## InGaS3 in No. 169, -3% uniaxial strain along [0001]
HSE06 results
theoretical smallest direct gap: 3.325 eV
energy relative to the unstrained cell: 3.955 meV/atom
uniaxial stress, positive in tension: -1.649 GPa
experiment: unstrained InGaS3 (P61): band gap 2.73 eV (imaging spectroscopic ellipsometry)

## MoWTl2O8 in No. 71
PBEsol+DMFT results
theoretical band gap: 0.00 eV

## LaCuNb2O7Cl in No. 123
r²SCAN results
net moment: 0.08 μB/atom

## Cs2HfO3 in No. 63
PBEsol results
energy relative to the P21/c structure: -98.18 meV/atom

## Na3LaCl6 in No. 146
PET-OMat-S (machine-learned potential) results
energy of formation: -2.21 eV/atom

## Mg2TiS4 in P-3m1
GLLB-SC results
hole mass (harmonic mean over directions): 1.064 m_e

## MnCu3Zn4 in No. 123, -1.5% biaxial strain in the (100) plane
MS1 results
theoretical band gap: 0.00 eV

## Ta2O5 in Pmma
PET-OMat-S (machine-learned potential) results
volume: 12.8 Å³/atom
experiment: Ta2O5 (Pmmm): volume 12.73 Å³/atom (diffraction)

## ZrMoSi2C4 in No. 156, P3m1 order with 40% unlike pairs
r2SCAN+D3(BJ)-ATM results
volume: 12.4 Å³/atom

## Mg2SnZnO4 in P2/m
TM results
theoretical smallest direct gap: 1.136 eV

## BaRh3Sn2 in P6/mmm
AM05 results
volume: 20.5 Å³/atom

## C16H2Br2F10N4 in No. 2, at 2 GPa
HSE06+D3 results
theoretical smallest direct gap: 2.760 eV
hole mass (harmonic mean over directions): 2.327 m_e

## ZrMo2S8 in P-3m1
r2SCAN+D3(BJ) results
mean electron mass: 0.71 m_e

## Pd4AgGa in No. 65
HSE06 results
remark: without LO-TO splitting
top optical phonon: 221 cm-1

## Al3CoNi in No. 156
HSE06 results
volume: 13.3 Å³/atom

## 6H-zinc(II) sulfide, +3% uniaxial strain along [11-20], other dimensions held
HSE06 results
theoretical smallest direct gap: 3.163 eV
hole mass (harmonic mean over directions): 0.444 m_e
energy relative to the unstrained cell: 5.315 meV/atom
uniaxial stress, positive in tension: 3.353 GPa
experiment: unstrained ZnS (6H, P63mc): band gap 3.84 eV; unstrained ZnS (phase not stated): hole mass 0.59 m_e

## Ca4Au3Sb in No. 139
PET-MAD-S 1.6 (machine-learned potential) results
shear modulus (Hill average): 26.06 GPa
Young's modulus (Hill average): 66.10 GPa
elastic constant C11: 80.59 GPa
elastic constant C12: 30.09 GPa
elastic constant C13: 31.32 GPa
elastic constant C33: 81.39 GPa

## PtPd2Al in No. 69, +2% uniaxial strain along [100], other dimensions held
MACE-MPA-0 (machine-learned potential) results
energy relative to the unstrained cell: 3.378 meV/atom
uniaxial stress, positive in tension: 3.511 GPa

## Zn2Al2S2Se3 in No. 164
rev-vdW-DF2 results
theoretical band gap: 0.42 eV

## C14H10N4S4 in C2/m
r2SCAN+D3(BJ) results
density of states within about 0.4 eV of the Fermi level: 0.171 states/eV per atom

## NaLiHfF6 in P312
PBEsol results
remark: doubtful
hole mass (harmonic mean over directions): 2.473 m_e

## Fe2Te3O12 in No. 14
r²SCAN results
remark: not the ground state; doubtful
hole mass (harmonic mean over directions): 2.080 m_e

## W2C in P-31m
mBEEF results
volume: 12.2 Å³/atom

## Mg3CdSn2O6 in P4mm
HSE06 results
remark: doubtful: it includes the strain energy of another functional's geometry
energy of formation: -1.64 eV/atom

## orthorhombic tridymite (silicon dioxide) in No. 20, +3.6% shear strain between [001] and [100]
GLLB-SC results
mean electron mass: 0.60 m_e
experiment: SiO2 (amorphous): electron mass 0.5 m_e (film, tunnelling effective mass, thermally grown thin oxide, Fowler-Nordheim tunnelling)

## Cs2Rb2KCuAs2 in No. 166
MACE-MPA-0 (machine-learned potential) results
lowest optical phonon at the zone centre (negative if imaginary): 19.30 cm⁻¹

## LiVOsSn in No. 216
PET-OMAD-S (machine-learned potential) results
remark: without LO-TO splitting
top optical phonon: 401 cm-1

## HfTiGe2O8 in No. 82, -0.8% biaxial strain in the (001) plane
PBEsol results
median energy of the optical transitions: 7.294 eV
energy relative to the unstrained cell: 2.154 meV/atom
mean in-plane stress, positive in tension: -4.113 GPa

## Cu2SiSe3 in No. 36
PET-OMAD-S (machine-learned potential) results
remark: without LO-TO splitting
top optical phonon: 417 cm-1

## K3Rb3H4F2 in No. 5
r2SCAN+D3(BJ)-ATM+SOC results
volume: 22.6 Å³/atom

## B2AsN in No. 115
HSE06 results
elastic Debye temperature: 954.8 K

## Mn2MoS4Se2 in P3m1
PBEsol+DMFT results
largest lasting moment of a d shell in the paramagnet: 1.754 μB
largest instantaneous moment of a d shell: 2.487 μB